DFT results

Within LDA, monoclinic ordered GeS₀.₅Se₀.₅ (space group P2₁/m, No. 11) is found to have a calculated E_g (direct) of 0.974 eV. When GeS0.5Se0.5 (alloy, Pnma) is measured, the smallest direct gap is 1.38 eV (polarised absorption and photoreflectance).